With GFN1-xTB (tight binding), we obtain for NbWMoS6 (space group Cm) (+1% biaxial strain in the (100) plane) a density of states within about 0.2 eV of the Fermi energy of 0.645 states/eV per atom.

Calculations on SnZnMg3Pt3 (space group Pmm2) (constrained to the Pt3Cd3ZnSn lattice) with DFT (LDA) yield a density of states within about 0.2 eV of the Fermi energy of 0.379 states/eV per atom.

Calculations on GaAlSc4N6 (space group C2/m) ((001) plane strained biaxially by +1.6%) with PET-OMat-S (machine-learned potential) yield a volume per atom of 11 Å3/atom.

With RPBE, we obtain for anatase (TiO2) ((110) plane strained biaxially by -0.5%) a volume per atom of 12 Å3/atom. Experiment gives unstrained TiO2 (I41/amd) a volume of 11.36 Å³/atom (diffraction).

With SevenNet-l3i5 (machine-learned potential), we obtain for VTiGeSi3 (space group C2) (ε_[100] = -1.2%, uniaxial) a strain energy of 1.139 meV/atom and an axial stress under uniaxial loading (tensile positive) of -2.204 GPa.

Calculations on ordered In0.5Ga1.5O3 (space group Cm) (under 4.5 GPa pressure) with DFT (LDA) yield a m_e* of 0.22 m0.

Calculations on tetragonal ZrO2 (ε_[110] = -1%, uniaxial) with DFT (PBE) yield a theoretical bandgap energy of 4.1 eV. Experiment gives unstrained ZrO2 (tetragonal, P42/nmc) a band gap of 5.8 eV.

With r²SCAN+rVV10, we obtain for AlCo2Mo (space group Fm-3m) a theoretical bandgap energy of 0.0 eV.

Calculations on SnPdCu2 (space group F-43m) (constrained to the Cu2NiSn lattice) with DFT (PBE) yield a density of states within about 0.2 eV of the Fermi energy of 0.295 states/eV per atom and a mean Fermi speed of 11.05 10⁵ m/s.

With RPBE+D3, we obtain for a freestanding sheet of SnZnBr6 (under an in-plane biaxial strain of +1%) (remark: doubtful: the differences between the cells may be largely numerical noise or rounding) a m_e* of 1.20 m0.

Calculations on Al5GaP6 (space group Cm) ((100) plane strained biaxially by +1%) with GLLB-SC yield a m_e* of 0.35 m0.

With MACE-MPA-0 (machine-learned potential), we obtain for cubic HfSrO3 a compression modulus of 164 GPa.

Calculations on HfTeF2 (space group P4/mmm) ((001) plane strained biaxially by +2%) with PET-MAD-S 1.6 (machine-learned potential) yield a strain energy of 13.02 meV/atom and an avg. in-plane stress (+ = tension) of 4.132 GPa.

With DFT (PBE), we obtain for Al12Hf3Sc (space group P4mm) a volume per atom of 17 Å3/atom.

Calculations on 1T-PdTe2 with BLYP yield a theoretical bandgap energy of 0.0 eV. In the lab, PdTe2 (P-3m1) shows a band gap of 0 eV (a metal, no gap).

With DFT (PBE), we obtain for ordered Hf0.5Ti0.5I4 (space group P2) (ε_[100] = +1%, uniaxial) a theoretical smallest direct gap of 1.111 eV.

Calculations on rock-salt SrTe (space group Fm-3m) (ε_[001] = +1.2%, uniaxial) with rSCAN yield a volume per atom of 38 Å3/atom.

Calculations on ordered W0.5Mo0.5O3 (space group P4mm) with PET-OMat-S (machine-learned potential) (remark: without LO-TO splitting) yield an ω_max(Γ) of 964 cm-1.

Calculations on LiGdOS (space group P4/nmm) with MACE-MPA-0 (machine-learned potential) (remark: without LO-TO splitting) yield an ω_max(Γ) of 545 cm-1.

Calculations on ordered Ge0.25Si0.75O2 (space group C2) ((001) plane strained biaxially by +0.8%) with rigid-ion Morse (force field) yield a volume per atom of 15 Å3/atom.

With rSCAN, we obtain for ordered Si0.5Ge0.25Sn0.25 (space group P3m1) ((11-20) plane strained biaxially by +1.6%) a density of states within about 0.2 eV of the Fermi energy of 0.181 states/eV per atom.

With DFT (PBEsol), we obtain for Gd2AsO2 (space group I4/mmm) a volume per atom of 18 Å3/atom.

Calculations on S (space group P3121) with PBE+D3 yield a compression modulus of 14 GPa. Measurements on S (amorphous, glassy) find a bulk modulus of 7.9 GPa (273 K).

Calculations on GaZn4MgOs2 (space group R-3m) with DFT (PBE) yield a mass per unit volume of 10.45 g/cm^3, a mean NN distance of 2.647 Å, a unit-cell parameter a of 4.350 Å, a lattice constant c of 21.41 Å and a ⟨d⟩ from the Mg site to its 8 NNs of 2.655 Å.

With DFT (PBEsol), we obtain for AgScO2 (space group R3m) a theoretical bandgap energy of 1.9 eV. Experimentally, AgScO2 (R-3m) has an optical gap of 3.8 eV (powder, diffuse reflectance).

Calculations on sphalerite ZnSe with DFT (PBEsol) yield a mass per unit volume of 5.348 g/cm^3, a mean NN distance of 2.442 Å, a unit-cell parameter a of 5.639 Å and a minimum Zn–neighbor distance d_min of 2.442 Å. Measurements on it find a density of 5.266 g/cm³ (cubic, 300 K) and a = 5.66 Å (cF8).

With DFT (LDA), we obtain for Al2PSb (space group R3m) (at 2 GPa) a theoretical smallest direct gap of 0.548 eV.

Calculations on ordered Ga0.75Al0.25N (space group R-3m) with PET-OMat-S (machine-learned potential) yield a volume per atom of 9 Å3/atom.

With SevenNet-0 (machine-learned potential), we obtain for LuInTe2 (space group I4/mcm) a lowest optical-branch frequency at the BZ center (negative for an imaginary mode) of 15.92 cm-1.

With SevenNet-0+D3(BJ) (machine-learned potential), we obtain for Ta3NaO8 (space group Pmmn) (ε_[010] = +1.2%, uniaxial) a strain energy of 0.715 meV/atom and an axial stress under uniaxial loading (tensile positive) of 1.335 GPa.

Calculations on TiTa (space group Cmmm) (+1% biaxial strain in the (001) plane) with DFT (PBEsol) yield a unit-cell parameter a of 3.261 Å, a cell length b of 4.638 Å, a lattice constant c of 4.533 Å, a mass per unit volume of 11.09 g/cm^3, a mean NN distance of 2.792 Å and a min. Ti–1NN distance of 2.792 Å.

With DFT (PBE), we obtain for ordered Cs0.5Rb0.5H (space group R-3m) a compression modulus of 10 GPa.